Calculations on Ag5 Cu1 Ge2 (Pm) with PBEsol yield a theoretical density of 9.655 g/cm3, a mean nearest-neighbour distance of 2.749 Å, a lattice constant a of 4.919 Å, a lattice parameter b of 4.552 Å, a c of 5.747 Å and a lattice parameter β (conventional cell) of 90.94 °.
With revPBE, we obtain for VFeB (P-62m) (remark: doubtful) a net magnetization of 0.18 μB per atom.
Calculations on Bh CoPt (P-6m2) with MACE-MPA-0 (machine-learned potential) yield a second-order elastic constant C44 of 77.92 GPa.
With rSCAN, we obtain for Ru1 Te1 Ti1 (F-43m) (+4.5% biaxial (111) strain at constant perpendicular cell length) a computed lowest direct band-gap energy E_dir of 0.888 eV.
Calculations on Cr3NbN4 (P4/mmm) (on the lattice of Ti3NbN4) with PBEsol yield a density of electronic states g(E) within roughly 0.2 eV on either side of the Fermi level of 0.673 states/eV per atom, a spin polarization ratio near the Fermi energy of 41.01 % and a largest local magnetic moment (spin contribution) of 2.372 μB.
Calculations on Al2 Ba1 O6 Sn1 (R32) with PBE yield a lattice constant a of 5.411 Å, a c of 13.59 Å, a theoretical density of 5.871 g/cm3, a mean nearest-neighbour distance of 2.015 Å, a shortest Sn–neighbor distance in the first coordination shell of 2.074 Å and a longest Sn bond length in the first coordination shell of 2.074 Å.
Calculations on ThNi2P2 (P4/nmm) (+2.25% biaxial strain in the (100) plane, other dimensions held) with SevenNet-l3i5 (machine-learned potential) yield an E_strain of 17.01 meV per atom and an average in-plane stress (σxx + σyy)/2 (tensile > 0) of 7.549 GPa.
With PET-MAD-S 1.6 (machine-learned potential), we obtain for C1 Ge1 Si10 (Cm) (+2.25% [010]/[001] shear strain) (remark: without LO-TO splitting) an ω_max(Γ) of 670 cm⁻¹.
With PBEsol, we obtain for a free-standing 2D crystal of Hf2 S1 Se4 Te3 Zr2 (-1% uniaxial strain along the shortest lattice vector) a lattice constant a of 7.436 Å, a lattice parameter b of 13.06 Å, a mean nearest-neighbour distance of 2.662 Å, a height difference Δz between the highest and lowest atoms of 3.453 Å, a shortest Hf–neighbor distance in the first coordination shell of 2.511 Å and a longest Hf bond length in the first coordination shell of 2.886 Å.
With LDA, we obtain for Mo1 Re1 S3 Se1 (Pm) a density of electronic states g(E) within roughly 0.2 eV on either side of the Fermi level of 0.514 states/eV per atom.
Calculations on Cr1 Mo1 Sb4 (P2/m) ((001)-plane biaxial strain: -0.5%) with PBEsol yield a net magnetization of 0.00 μB per atom.
With PBE, we obtain for C5 Ti8 (R-3m) (uniaxially strained by -1.5% along [0001]) an atomic volume of 12.3 A^3/atom.
With MACE-MPA-0 (machine-learned potential), we obtain for B2 Ga1 N2 P1 (P3m1) (under an applied pressure of 4 GPa) an atomic volume of 9.5 A^3/atom.
Calculations on Al3 La2 O9 Y1 (P-3m1) (+1.6% uniaxial deformation along [11-20], cell otherwise fixed) with r2SCAN+D3(BJ)-ATM yield a direction-averaged hole mass mh (harmonic mean) of 0.879 m_e, an E_strain of 3.483 meV per atom and a stress along the uniaxial loading direction (positive for tension) of 6.521 GPa.
Calculations on Fe3 Mn1 Ni2 Pt2 (Pmmm) with PBE yield a density of electronic states g(E) within roughly 0.2 eV on either side of the Fermi level of 1.004 states/eV per atom, a spin polarization ratio near the Fermi energy of -39.67 % and a largest local magnetic moment (spin contribution) of 3.128 μB.
Calculations on Sn3Si2 (Cm) (-2% biaxial strain in the (001) plane) with SevenNet-0 (machine-learned potential) yield an atomic volume of 28.7 A^3/atom.
Calculations on Cd1 Te4 Zn3 (P-43m) with PBEsol yield an enthalpy of formation of -0.38 eV per atom.
With MACE-MPA-0 (machine-learned potential), we obtain for Ca1 Ga2 (P6_3/mmc) an atomic volume of 21.2 A^3/atom.
With PET-MAD-S 1.6 (machine-learned potential), we obtain for SnP (P-3m1) an atomic volume of 25.5 A^3/atom.
With mBJ, we obtain for Ge3 N8 Si2 Sn1 (Pm) (uniaxially strained by +0.8% along [100]) an electron band mass of 0.36 m_e.
With MEAM (force field), we obtain for rock-salt NbC (Fm-3m) (+0.8% biaxial strain in the (001) plane) an E_strain of 2.677 meV per atom and an average in-plane stress (σxx + σyy)/2 (tensile > 0) of 4.446 GPa.
With PBEsol, we obtain for Cd1 Mg3 O4 (Pm-3m) (constrained to the Mg3NiO4 lattice) an electron band mass of 0.31 m_e.
Calculations on As2 Hg1 Na4 (R-3m) with LDA yield an atomic volume of 26.5 A^3/atom.
Calculations on chalcopyrite zinc silicon diarsenide ((100)-plane biaxial strain: -2%) with mBJ yield a computed lowest direct band-gap energy E_dir of 1.580 eV. In experiments on unstrained ZnSiAs2 (chalcopyrite, I-42d), the smallest direct gap is 2.12 eV (300 K, A transition, pseudodirect material).
Calculations on O6 Pb2 Sn1 Ti1 (I4mm) with PBE yield an electron band mass of 0.33 m_e.
With PBEsol, we obtain for BaCaTi2O6 (Fm-3m) (+1.5% biaxial strain in the (111) plane) an atomic volume of 12.3 A^3/atom.
With PBE, we obtain for Ge2 Ni1 Ru1 (P2_1) (+1.5% biaxial (010) strain at constant perpendicular cell length) a total density of states (TDOS) at EF of 0.157 states/eV per atom, an E_strain of 6.358 meV per atom and an average in-plane stress (σxx + σyy)/2 (tensile > 0) of 4.651 GPa.
Calculations on BST 50/50 (P4/mmm) (uniaxially strained by +1.5% along [001]) with PBE0 yield a computed lowest direct band-gap energy E_dir of 4.067 eV. When BaSrTi2O6 (alloy, Pm-3m) is measured, the smallest direct gap is 3.96 eV (film, optical transmittance).
With AM05, we obtain for BaSrO2 (R-3m) (-2.4% biaxial strain in the (11-20) plane) an atomic volume of 18.5 A^3/atom.
With PBEsol, we obtain for trilithium bismuthide (P6_3/mmc) (+2.4% uniaxial deformation along [11-20], cell otherwise fixed) (remark: without LO-TO splitting) an ω_max(Γ) of 404 cm⁻¹.
With PBEsol, we obtain for Ge7 Pb3 Si4 (Cm) (constrained to the Sn3Si4Ge7 lattice) a density of electronic states g(E) within roughly 0.4 eV on either side of the Fermi level of 0.113 states/eV per atom.
Calculations on Nb2 O9 Te2 (Fdd2) with PBE yield a computed lowest direct band-gap energy E_dir of 3.007 eV.